First-principles data

Calculations on ordered In0.2Ga0.2Al0.6P in #160 with LDA yield a hole mass (harmonic mean over directions) of 0.318 m_e.
With PBEsol, we obtain for LaNiGe in #109 a resistivity times mean free path, ρλ (in the basal plane) of 18.98 10⁻¹⁶ Ω m², a resistivity times mean free path, ρλ (along c) of 37.61 10⁻¹⁶ Ω m², a Poisson's ratio (Hill average) of 0.351, a longitudinal speed of sound in a polycrystal of 4.386 km/s, a transverse speed of sound in a polycrystal of 2.103 km/s and an elastic Debye temperature of 257.6 K.
Calculations on Sb3GaN2As2 in Amm2 with r2SCAN (remark: without LO-TO splitting) yield a highest zone-center phonon frequency of 487 cm⁻¹.
With HSE06, we obtain for TiV2C2 in #12 a calculated band gap of 0.00 eV.
Calculations on Sc3In2GaN6 in P3m1 with PBEsol yield a lowest optical phonon at the zone centre (negative if imaginary) of 55.85 cm⁻¹.
Calculations on NbIr in #65 with PBEsol yield a density of states within about 0.2 eV of the Fermi level of 0.784 states/eV per atom and a mean Fermi velocity of 4.412 10⁵ m/s.
Calculations on ZrSn2S5Se in P3m1 (on the lattice of TiSn2S5Se) with MACE-MPA-0+D3(BJ) (machine-learned potential) (remark: without LO-TO splitting) yield a highest zone-center phonon frequency of 359 cm⁻¹.
Calculations on Ti2Rh in #139 ((001) biaxial strain, ε = -3.6%) with PBEsol yield a volume of 14.4 Å³ per atom.
With revTPSS, we obtain for TiRuFeGe in #216 (uniaxial strain ∥ [001]: +1.5%) an energy relative to the unstrained cell of 1.609 meV/atom and a uniaxial stress, positive in tension of 4.846 GPa.
Calculations on MoGeO2 in #12 ((010) biaxial strain, ε = -1%) with r2SCAN yield a mean Fermi velocity of 6.517 10⁵ m/s and a mean in-plane stress, positive in tension of -3.006 GPa.
With PBEsol, we obtain for VRuRhPt in #47 a transverse speed of sound in a polycrystal of 3.688 km/s and an elastic Debye temperature of 510.9 K.
With PBEsol, we obtain for GaBNP in #156 (remark: without LO-TO splitting) a highest zone-center phonon frequency of 1028 cm⁻¹.
Calculations on orthorhombic LaYO3 in Pnma (-1.2% biaxial strain in the (001) plane) with G0W0+BSE yield a refractive index at 589 nm with excitons of 2.015.
With r2SCAN, we obtain for ordered Mg0.4Zn0.4Cd0.2S in #8 a hole mass (harmonic mean over directions) of 0.702 m_e, a highest zone-centre vibration of the computed cell of 367.1 cm⁻¹ and an energy of mixing from Mg2Zn3S5 and Mg2Cd3S5 in the Imm2 structure of 4.152 meV/atom.
With r2SCAN, we obtain for anti-K2NiF4-type Ca4P2O a lattice constant a of 4.498 Å, a lattice constant c of 15.05 Å, a density of 2.598 g/cm³ and a mean distance to the nearest neighbour of 2.529 Å. Experiment gives Ca4P2O (I4/mmm) a = 4.497 Å.
Calculations on Hf2TiN in P63/mmc with LDA yield a volume of 15.4 Å³ per atom.